Calculated properties

| Compound | Symmetry | Case | Theory | Remark | Result | expt. |
|---|---|---|---|---|---|---|
| zincblende magnesium selenide | No. 216 | ε_biax = -1.5% in the (001) plane | r2SCAN+D3(BJ) | - | E(ε) − E(0) 1.757 meV atom⁻¹; half-trace of the in-plane stress tensor (compression negative) -0.741 GPa | - |
| magnetite (Fe3O4) | Fd-3m | at 20 GPa | DFT-PBEsol | doubtful: the run may have ended in a false, metastable or unconverged electronic or spin state | total magnetic moment per atom 0.86 μB per atom | Fe3O4 (spinel, Fd-3m) at ambient pressure: saturation moment per atom 0.6 μB (from saturation magnetisation) |
| ZrBaTe3 | No. 65 | - | DFT-r2SCAN | - | average DOS within approximately ±0.2 eV of the Fermi level 0.064 states/eV per atom | - |
| B2 cobalt aluminide | No. 221 | [110], [001] shear strain component = +3.6% | GW (G0W0 from PBEsol) | - | calculated band gap E_g 0.00 eV | unstrained CoAl (Pm-3m): band gap 0 eV (metallic, no gap) |
| GaPt2Al | No. 139 | - | DFT-r2SCAN | - | average DOS within approximately ±0.2 eV of the Fermi level 0.350 states/eV per atom; mean carrier speed at the Fermi energy 9.676 10⁵ m/s; intraband plasma frequency ω_p (isotropic average) 8.072 eV; unscreened plasma energy in the basal plane 8.074 eV; Drude plasma energy ħω_p along the c axis 8.069 eV; orientation-averaged ρλ product 7.925 10⁻¹⁶ Ω m² | - |
| Zn2PAt | No. 122 | - | DFT-r2SCAN | - | average volume per atom 26.8 Å^3/atom | - |
| Au2RbCs3P2 | No. 6 | - | OFR2 | - | effective mass of electrons 0.39 m0 | - |
| ZnCd3SeTe3 | No. 160 | - | Stillinger-Weber (force field) | - | lowest zone-center optical phonon frequency (negative if imaginary) 39.60 cm^-1 | - |
| TiCdSeO6 | No. 149 | - | PET-OMAD-S+D3(BJ) (machine-learned potential) | without LO-TO splitting | ω_max(Γ) 684 cm^-1 | - |
| Pd2AgZn | Fm-3m | at 8 GPa | HISS | - | average DOS within approximately ±0.2 eV of the Fermi level 0.116 states/eV per atom | - |
| Au3Si | No. 221 | - | OFR2 | - | average DOS within approximately ±0.2 eV of the Fermi level 0.355 states/eV per atom; mean carrier speed at the Fermi energy 8.178 10⁵ m/s | - |
| silver lanthanum molybdate | No. 82 | at p = 10 GPa | DFT-r2SCAN | - | volume change -9.332 % | - |
| Al4AuPt5Ca2 | No. 65 | - | WC | doubtful | average DOS within approximately ±0.4 eV of the Fermi level 0.311 states/eV per atom | - |
| Zn2ZrY | No. 123 | - | DFT-r2SCAN | - | average DOS within approximately ±0.2 eV of the Fermi level 0.723 states/eV per atom; mean carrier speed at the Fermi energy 2.695 10⁵ m/s; intraband plasma frequency ω_p (isotropic average) 3.098 eV; unscreened plasma energy in the basal plane 3.387 eV; Drude plasma energy ħω_p along the c axis 2.420 eV; orientation-averaged ρλ product 17.44 10⁻¹⁶ Ω m² | - |
| Cs2K2Mg4SbAs3 | I4mm | -0.75% biaxial strain in the (001) plane | DFT-PBEsol | without LO-TO splitting | ω_max(Γ) 310 cm^-1 | - |
| Al4InAsSb4 | No. 160 | uniaxial strain ε = -1.5% along [11-20] | DFT-PBEsol | - | E(ε) − E(0) 1.409 meV atom⁻¹; longitudinal stress in uniaxial tension (+) or compression (−) -1.066 GPa | - |
| AlN | Fm-3m | -1.2% biaxial strain in the (001) plane | r2SCAN+D3(BJ)-ATM | without LO-TO splitting | ω_max(Γ) 526 cm^-1 | AlN (F-43m): highest zone-centre phonon 646 cm⁻¹ (film, infrared spectroscopic ellipsometry) |
| Ta5Au | P2/m | - | EAM (force field) | doubtful: it relaxed to a cell whose proportions differ from the given one's by over 8% | average volume per atom 18.3 Å^3/atom | - |
| Pb2AuNi | No. 164 | - | DFT-PBEsol | - | average volume per atom 21.4 Å^3/atom | - |
| ZnMgSi2As4 | No. 7 | - | DFT-r2SCAN | - | effective mass of electrons 0.31 m0 | - |
| Cu2SiS3 | No. 44 | - | DFT (LDA) | - | calculated minimum vertical band gap 0.229 eV | Cu2SiS3 (Cc): band gap 2.56 eV (powder) |
| AlNi2Sc | No. 123 | - | DFT-HSE06 | - | calculated band gap E_g 0.00 eV | - |
| ScMgPt2Al | I-4m2 | - | optPBE-vdW | - | average DOS within approximately ±0.2 eV of the Fermi level 0.557 states/eV per atom | - |
| corundum-type V2O3 | R-3c | -3.6% biaxial strain in the (10-10) plane | DFT-r2SCAN | - | average volume per atom 9.7 Å^3/atom | unstrained V2O3 (R-3c): volume 9.91 Å³/atom (diffraction) |
| ZnMgO2 | No. 59 | - | MN12-SX | - | calculated band gap E_g 4.29 eV | ZnMgO2 (alloy, P63mc): band gap 4.5 eV (film) |
| Sn2SSe3 | No. 164 | - | DFT-HSE06 | - | calculated band gap E_g 1.38 eV | - |
| Sn5Ni4Ge3 | No. 215 | uniaxial strain ε = +1.6% along [001] | HISS | - | average volume per atom 18.0 Å^3/atom | - |
| NiCo2Si3P6 | No. 5 | at p = 4 GPa | DFT-r2SCAN | - | average DOS within approximately ±0.4 eV of the Fermi level 0.442 states/eV per atom | - |
| Ga3AsBi2 | No. 36 | constrained to the Ga3AsSb2 lattice | DFT-r2SCAN | - | average distance from each atom to its closest neighbor 2.504 angstrom; average nearest-neighbor distance at the 4-coordinate Bi site 2.667 angstrom | - |
| Ga4Na | No. 139 | - | MACE-MPA-0 (machine-learned potential) | - | formation energy per atom -0.16 eV atom⁻¹ | - |
| Ga4NP2Bi | No. 25 | - | HISS+SOC | - | average volume per atom 19.8 Å^3/atom | - |
| ZrHf2S2Te3Se | No. 8 | - | rVV10 | - | formation energy per atom -1.17 eV atom⁻¹ | - |